According to hybrid DFT (HSE06), Cd substituting for In in Ba2RuInO6 [Fm-3m] (1 in 4) (remark: not the ground state) has a computed widest band gap in the vicinity of the Fermi level of 1.902 eV, a computed electronic gap between occupied and empty levels of 0.000 eV, a total magnetic moment per cell of 11 Bohr magnetons and a maximum local spin moment of 2.126 Bohr magnetons.
According to hybrid DFT (HSE06), a Va(Zn)× center (site 1 of 5) in MgZn5S5Se [Cm] (calculated in a cell of 36 atoms) has a computed widest band gap in the vicinity of the Fermi level of 2.355 eV, a computed electronic gap between occupied and empty levels of 0.000 eV, a total magnetic moment per cell of 2 Bohr magnetons and a maximum local spin moment of 0.379 Bohr magnetons.
At the DFT (PBEsol) level, a N(O) center in Cs2TeO2F4 [C2/m] (site fraction 1/8) (remark: doubtful) shows a computed widest band gap in the vicinity of the Fermi level of 1.359 eV.
According to DFT (PBEsol), a neutral Y vacancy in YScInN3 [P2/m] (24-atom cell) (remark: doubtful: the cell isn't fully relaxed) has a computed widest band gap in the vicinity of the Fermi level of 1.395 eV and a computed electronic gap between occupied and empty levels of 0.000 eV.
At the hybrid DFT (HSE06) level, ordered In0.5Al0.5Se [Cc] shows a computed widest band gap in the vicinity of the Fermi level of 1.146 eV and a computed electronic gap between occupied and empty levels of 1.146 eV.
At the SOGGA11-X level, Si2CN4 [Aea2] shows a computed widest band gap in the vicinity of the Fermi level of 7.889 eV and a computed electronic gap between occupied and empty levels of 7.889 eV.
According to r2SCAN+rVV10, Ba substituting for Ti in ilmenite NiTiO3 [R-3] (1 in 8) (remark: not the ground state) has a computed widest band gap in the vicinity of the Fermi level of 0.850 eV and a computed electronic gap between occupied and empty levels of 0.221 eV.
In the lab, In0.75Ga0.25P (P63mc) shows a band gap of 1.6 eV (nanostructure, 10 K, photoluminescence assigned to band-to-band emission). According to GW (G0W0 from r2SCAN), a Sb(P) center (site 4 of 8) in ordered In0.75Ga0.25P [R3m] (site fraction 1/24) has a computed widest band gap in the vicinity of the Fermi level of 1.024 eV and a computed electronic gap between occupied and empty levels of 1.024 eV.
At the hybrid DFT (HSE06) level, Sn2Ge3Si7 [Pm] shows a computed widest band gap in the vicinity of the Fermi level of 0.923 eV and a computed electronic gap between occupied and empty levels of 0.923 eV.
At the HSE06+D3(BJ) level, a Cl(S) center in WMoSSe3 [Pmm2] (site fraction 1/8) (remark: doubtful) shows a computed widest band gap in the vicinity of the Fermi level of 0.625 eV.
At the M08-SO level, Mn substituting for Cd in CdCN2 [R-3m] (1 in 13) shows a computed widest band gap in the vicinity of the Fermi level of 5.788 eV, a computed electronic gap between occupied and empty levels of 5.788 eV, a total magnetic moment per cell of 5 Bohr magnetons and a maximum local spin moment of 4.567 Bohr magnetons.
At the DSH level, a B(Ge) center in scheelite zirconium orthogermanate (site fraction 1/8) shows a computed widest band gap in the vicinity of the Fermi level of 4.274 eV, a computed electronic gap between occupied and empty levels of 1.238 eV, a total magnetic moment per cell of 1 Bohr magnetons and a maximum local spin moment of 0.235 Bohr magnetons.
Experiment gives Cd0.8Zn0.2Te (alloy, F-43m) an optical gap of 1.57 eV (300 K, transmission cut-on energy, optical transmission). At the r2SCAN+SOC level, a Bi(Te) center (site 3 of 5) in ordered Cd0.8Zn0.2Te [Cm] (site fraction 1/15) shows a computed widest band gap in the vicinity of the Fermi level of 0.624 eV and a computed electronic gap between occupied and empty levels of 0.000 eV.
At the hybrid DFT (HSE06) level, a Li(i)× center in RbAgPtF6 [P312] (calculated in a cell of 27 atoms) shows a computed widest band gap in the vicinity of the Fermi level of 3.085 eV and a computed electronic gap between occupied and empty levels of 0.000 eV.
As measured, undoped V2O5 (Pmmn) has a band gap of 2.17 eV. According to hybrid DFT (HSE06), a P(V) center in α-divanadium pentoxide [Pmmn] (site fraction 1/8) has a computed widest band gap in the vicinity of the Fermi level of 3.079 eV and a computed electronic gap between occupied and empty levels of 3.079 eV.
According to hybrid DFT (HSE06), Y2GeO5 [C2/c] has a computed widest band gap in the vicinity of the Fermi level of 5.878 eV and a computed electronic gap between occupied and empty levels of 5.878 eV.
As measured, undoped LiO (P63/mmc) has an optical gap of 3.0 eV (powder, 295 K, UV/Vis diffuse reflectance). At the hybrid DFT (HSE06) level, Zr substituting for Li (site 2 of 2) in hexagonal LiO [P63/mmc] (1 in 16) shows a computed widest band gap in the vicinity of the Fermi level of 2.677 eV, a computed electronic gap between occupied and empty levels of 1.512 eV, a total magnetic moment per cell of 3 Bohr magnetons and a maximum local spin moment of 0.437 Bohr magnetons.
At the vdW-DF2 level, a Sn(Ge)× center in a sheet of Ge2SnF8 (calculated in a cell of 33 atoms) shows a computed widest band gap in the vicinity of the Fermi level of 3.640 eV and a computed electronic gap between occupied and empty levels of 3.640 eV.
According to r2SCAN+rVV10+SOC, a Te(P) center in Hg2GeSiP4 [I-4] (site fraction 1/20) has a computed widest band gap in the vicinity of the Fermi level of 0.814 eV and a computed electronic gap between occupied and empty levels of 0.000 eV.
At the r2SCANh level, a Li(Na) center in NaNiSO4F [C2/c] (site fraction 1/4) (remark: not the ground state) shows a computed widest band gap in the vicinity of the Fermi level of 4.665 eV, a computed electronic gap between occupied and empty levels of 4.665 eV, a total magnetic moment per cell of 8 Bohr magnetons and a maximum local spin moment of 1.766 Bohr magnetons.
At the HSE06+D3(BJ) level, a Va(S)× center (site 1 of 2) in ordered SnS0.5Se1.5 [P3m1] (calculated in a cell of 36 atoms) shows a computed widest band gap in the vicinity of the Fermi level of 1.299 eV and a computed electronic gap between occupied and empty levels of 1.299 eV.
According to DFT (r2SCAN), a H(i)× center in W2VReS8 [Imm2] (calculated in a cell of 24 atoms) has a computed widest band gap in the vicinity of the Fermi level of 0.498 eV and a computed electronic gap between occupied and empty levels of 0.000 eV.
At the hybrid DFT (HSE06) level, Cd4Zn3S7 [Imm2] shows a computed widest band gap in the vicinity of the Fermi level of 2.420 eV and a computed electronic gap between occupied and empty levels of 2.420 eV.
According to r2SCAN+rVV10, MgCd2Zn3Te6 [Pmm2] has a computed widest band gap in the vicinity of the Fermi level of 1.633 eV and a computed electronic gap between occupied and empty levels of 1.633 eV.